Simulation summary

Pb2RbCsI6 (space group P4/mmm) by MACE-MPA-0+D3(BJ) (machine-learned potential) => average volume per atom 50 A^3/atom
Ba3BPO3 (space group P63/mmc) by r2SCAN meta-GGA => average volume per atom 22 A^3/atom; vs measured: volume = 22.13 Å³/atom (diffraction)
TiSnS4 (space group P-3m1), -1.6% biaxial strain in the (0001) plane by SevenNet-0+D3(BJ) (machine-learned potential) => average volume per atom 20 A^3/atom
B1 gallium(III) nitride by GFN1-xTB (tight binding) => average volume per atom 11 A^3/atom; vs measured: GaN (P63mc): volume = 11.52 Å³/atom (diffraction)
Ga4As3Sb (space group Pmm2) by DFT (PBEsol) => average volume per atom 24 A^3/atom
Ta2NbPO10 (space group Pm) by PET-OMAD-S (machine-learned potential) => average volume per atom 13 A^3/atom
A15 Nb3Sb, under biaxial strain of +1% in the (111) plane by r2SCAN meta-GGA => average volume per atom 19 A^3/atom; vs measured: unstrained Nb3Sb (Pm-3n): volume = 18.19 Å³/atom (diffraction)
Pt8GeSi7 (space group Cm) by DFT (PBE) => average volume per atom 16 A^3/atom
Ga2ScAlO6 (space group R3), R3 order with 88% unlike pairs by DFT (PBEsol) => average volume per atom 10 A^3/atom
SiGe (space group Pmm2), under biaxial strain of +3% in the (001) plane by Tersoff (force field) => average volume per atom 22 A^3/atom
Pb2TaSnO6 (space group P4/mmm) by DFT (PBE) => average volume per atom 14 A^3/atom
CoZrP2 (space group P4/nmm) by DFT (PBE) => average volume per atom 14 A^3/atom